A neutral vacancy on the Y sublattice in SrYCuS3 (P2_1/m) (36-atom supercell) was studied in r2SCAN, where its mean radial displacement of the defect's first coordination shell (positive outward) equals 0.153 angstrom and its maximum host-atom displacement Δr_max equals 0.323 angstrom.
a (010)-oriented ordered In0.4Ga0.6P0.4Sb0.6 surface (Cm) (4.2 Å thick layer) was studied in HISS+SOC, where its calculated energy band gap equals 2.14 eV.
Within PET-MAD-S 1.6 (machine-learned potential), GaIn4As2Sb3 (Cm) is found to have an average volume per atom of 31.1 Å³ per atom.
Within PBEsol, neutral Se on the In site in Ta2InSe2S2 (Cm) (35-atom cell, μi = μi(pure element)) is found to have a formation energy of 0.67 eV.
Within HSE06, a neutral As vacancy (site 2 of 2) in Ca3Sc2HfAs6 (C2/m) (36-atom cell) is found to have a N(E) within ~0.4 eV of EF of 0.229 states/eV per atom.
Within SOGGA, a (100)-oriented Na2CN2 surface (C2/m) (7.1 Å thick layer) is found to have an electron affinity of 1.74 eV.
Within r2SCAN+SOC, neutral Ta on the Rh site in Ta3V3Rh2 (R32) (32-atom cell, μi = μi(pure element)) is found to have a formation energy of 1.73 eV.
a (0001)-oriented Ta2W surface (P-3m1) (8.5 Å thick layer) was studied in HISS, where its calculated energy band gap equals 0.00 eV.
In experiments on Sr3Ti2O7 (I4/mmm), the band gap is 3.14 eV (powder, UV-visible diffuse reflectance). Within HSE06, Ruddlesden–Popper Sr3Ti2O7 (I4/mmm) is found to have a calculated maximum bandgap in the neighbourhood of the Fermi energy of 3.411 eV and a calculated HOMO-LUMO gap of 3.411 eV.
a (11-20)-oriented Co2Cu3Al2 surface (R3m) (5.2 Å thick layer) was studied in r2SCAN, where its surface energy per unit area equals 1.56 J/m2.
A neutral Te vacancy (5-fold site) in CeTe2 (P4/nmm) (24-atom cell) was studied in PBEsol, where its N(E) within ~0.4 eV of EF equals 2.953 states/eV per atom, its DOS spin polarization near EF equals 77.04 %, its net magnetic moment of the simulation cell (spin only) equals 8.889 Bohr magnetons and its largest single-site spin moment (m_max) equals 0.983 Bohr magnetons.
Cs2Se3 (Cmc2_1) was studied in PBEsol, where its hole conductivity effective mass (directional harmonic mean) equals 1.573 m_e.
Within PBEsol, SnGe5Se3Te2S (Cm) is found to have a ρ_calc of 5.900 g/cm^3, a mean distance to the closest neighbouring atom of 2.681 angstrom, a cell length a of 13.72 angstrom, a unit-cell edge length b of 4.021 angstrom, a lattice parameter c of 11.50 angstrom and a conventional-cell β of 116.8 deg.
Within PBEsol, a (100)-oriented PtNi4Cu4 surface (I4/mmm) (15.2 Å thick layer) is found to have a magnetic moment per atom of 0.13 μB/atom.
C substituting for Si (site 2 of 4) in HfTi4Mo3Si8 (Pmm2) (1 in 16) was studied in PET-OMAD-S (machine-learned potential), where its substitutional energy equals 1.52 eV.
Within PBEsol, the (0001) surface of TaSn2 (P6422) (14.8 Å film) is found to have a surface energy per unit area of 1.40 J/m2.